DFT results

MgMnPt$_{2}$ (Pmmm) was studied in HSE12, where its magnetic moment equals 0.0 μB/atom.
Ba$_{2}$MnO$_{6}$Te (Fm-3m) was studied in PBEsol (remark: not the ground state), where its magnetic moment equals 0.5 μB/atom.
Within PBEsol, BaK$_{2}$Mo$_{2}$O$_{8}$ (R-3m) (+1% uniaxial strain along [1-100]) is found to have a volume of 17 Å³/atom.
Within r2SCAN+SOC, BaIr (R-3m) (at 4 GPa) (remark: doubtful) is found to have a magnetic moment of 0.0 μB/atom.
Within PBEsol, TaTi$_{2}$W$_{3}$ (P3m1) is found to have a resistivity times mean free path, ρλ (in the basal plane) of 8.009 10⁻¹⁶ Ω m², a resistivity times mean free path, ρλ (along c) of 8.113 10⁻¹⁶ Ω m², a Poisson's ratio (Hill average) of 0.342, a longitudinal speed of sound in a polycrystal of 4.792 km/s, a transverse speed of sound in a polycrystal of 2.349 km/s and an elastic Debye temperature of 311.8 K.
Within optB88-vdW, ordered Ga$_{0.25}$Al$_{0.75}$N (P-4m2) (+2% biaxial strain in the (100) plane) is found to have a calculated smallest direct gap of 3.245 eV. In the lab, Ga0.25Al0.75N (alloy, wurtzite, P63mc) shows a band gap of 5.25 eV (film, 300 K, deep-UV photoluminescence).
BaO$_{3}$Zr (R-3c) was studied in HSE06, where its volume equals 15 Å³/atom. Experiment gives BaO3Zr (Pm-3m) a volume of 14.73 Å³/atom (diffraction).
Within LDA, ScAgZnAl (F-43m) is found to have a density of states within about 0.2 eV of the Fermi level of 0.293 states/eV per atom and a mean Fermi velocity of 8.046 10⁵ m/s.
AlGaS$_{2}$SrTe$_{2}$ (Pnc2) was studied in WC, where its calculated band gap equals 1.8 eV.
Within r²SCAN, beta-GeO$_{8}$P$_{2}$Sr is found to have a lowest optical phonon at the zone centre (negative if imaginary) of 58.48 cm⁻¹, a mean electronic relative permittivity of 2.803 and a long-wavelength refractive index (mean over directions) of 1.674.
Within PBEsol, ordered Ga$_{0.5}$Al$_{0.5}$N (Cm) (+2.25% uniaxial strain along [100], other dimensions held) is found to have a lowest optical phonon at the zone centre (negative if imaginary) of 151.7 cm⁻¹, a mean electronic relative permittivity of 5.256 and a long-wavelength refractive index (mean over directions) of 2.293. Experiment gives Ga0.5Al0.5N (alloy, P63mc) an electronic permittivity of 4.4 (film, in the basal plane, infrared ellipsometry).
Within LDA, AgCo$_{2}$Ru (P3m1) (at 6 GPa) is found to have a density of states within about 0.2 eV of the Fermi level of 0.961 states/eV per atom, a mean Fermi velocity of 3.125 10⁵ m/s, a spin polarisation near the Fermi level of -2.24 % and a largest spin moment on one atom of 1.603 μB.
Cs2K3NaH4Cl2 (C2) was studied in PBEsol, where its static dielectric constant equals 6.
Mo$_{6}$NbV (Amm2) was studied in PBEsol, where its bulk modulus equals 259 GPa.
Within PET-OMat-S (machine-learned potential), Ag$_{2}$Al$_{2}$Mg (C2/m) is found to have a lowest optical phonon at the zone centre (negative if imaginary) of 64.20 cm⁻¹.
BeCdSn2Sb3As (Cm) was studied in r²SCAN, where its formation energy equals -0.1 eV/atom.
PbMg2CdZn2Se6 (Cm) was studied in HSE06, where its electron effective mass equals 0.28 m_e.
Within PBEsol, Au$_{3}$Cu$_{2}$Zr$_{3}$ (P-62m) is found to have a lattice constant a of 6.858 Å, a lattice constant c of 3.447 Å, a density of 11.73 g/cm³ and a mean distance to the nearest neighbour of 2.660 Å.
Within PBEsol, Ti2Rh2AsP (P-4m2) is found to have a lowest optical phonon at the zone centre (negative if imaginary) of 146.4 cm⁻¹.
Within HSE06, AgLa$_{2}$Ni (P4/mmm) is found to have a density of states within about 0.2 eV of the Fermi level of 0.866 states/eV per atom and a mean Fermi velocity of 4.840 10⁵ m/s.
In5GaAs2Bi4 (C2) was studied in vdW-DF2, where its density of states within about 0.4 eV of the Fermi level equals 0.226 states/eV per atom.
O$_{8}$PbSi$_{2}$Sn (C2/m) was studied in B1WC, where its calculated band gap equals 2.5 eV.
Within PET-MAD-S 1.6 (machine-learned potential), As$_{4}$B$_{4}$InN (R3m) is found to have a volume of 14 Å³/atom.
Within HSE06, IrLaZn (P-6m2) is found to have a density of states within about 0.2 eV of the Fermi level of 0.428 states/eV per atom.